| crystal | space group | case | functional | remark | result | measured |
|---|---|---|---|---|---|---|
| InSbTe3 | #12 | two-dimensional (2D) nanosheet, 1 layer thick | PBE+D3(BJ) | - | cleavage energy Ecl 0.44 J m-2 | - |
| HfZrO4 | #115 | tantalum-on-hafnium substitution, sublattice concentration 1/4 | PBEsol | doubtful | ΔE_sub 3.69 eV | - |
| C54 TiGe2(001) surface | #70 | 8.7 Å thick film | PBEsol | - | mean density of states in a window of roughly ±0.2 eV centred on EF 0.929 states/eV per atom | - |
| KH2P | #11 | - | r2SCAN | - | me* 0.67 m_e | - |
| bct Sn(101) surface | #139 | 11.0 Å thick film | PBE+SOC | - | E_vac − EF 3.88 eV | Sn (I41/amd): work function = 4.39 eV (approximate, photoelectric threshold) |
| ScCuS2(11-20) surface | #156 | 9.4 Å thick film | HSE06 | - | E_vac − E_VBM 5.58 eV | - |
| Sn2PtS3Se3 | #8 | - | r2SCAN+rVV10 | - | reciprocal of the direction-averaged inverse hole effective mass 0.654 m_e | - |
| InGaAlSb3(100) surface | #44 | 4.4 Å thick film | HSE06 | - | conduction band minimum below the vacuum level 3.69 eV | - |
| W2S3Se | #156 | arsenic-on-selenium substitution, sublattice concentration 1/4 | PBE | doubtful: it includes the strain energy of another functional's geometry | ΔE_sub 1.56 eV | - |
| dhcp Cu | - | - | PBEsol | - | unit-cell parameter a 2.524 angstrom; length of lattice vector c 8.232 angstrom; ρ 9.291 g/cm^3; nearest-neighbor distance averaged over all atoms 2.522 angstrom; shortest interatomic distance 2.522 angstrom | Cu (Fm-3m): density = 8.933 g/cm³ (polycrystal, drawn wire) |
| SnGeSi2O8 | #6 | - | rigid-ion Morse (force field) | - | highest Γ-point phonon frequency of the simulation cell 968.7 1/cm | - |
| In2Ga3AlN6 | P3m1 | - | PBEsol | - | bulk modulus B 166 GPa | - |
| Bi4S3Te3 | #12 | - | PBE+D3(BJ) | - | average interlayer distance d 10.12 angstrom | - |
| InGa3N4 | P1 | - | HSE03 | - | theoretical band gap 1.96 eV | In0.25Ga0.75N (alloy, wurtzite, P63mc): band gap = 2.71 eV (film, spectroscopic ellipsometry) |
| Hg2InGa3Se8 | #5 | - | mBJ | - | reciprocal of the direction-averaged inverse hole effective mass 0.415 m_e | - |
| W2Mo | #139 | iron-on-tungsten substitution, sublattice concentration 1/18 | PBEsol | - | mean density of states in a window of roughly ±0.4 eV centred on EF 0.707 states/eV per atom | - |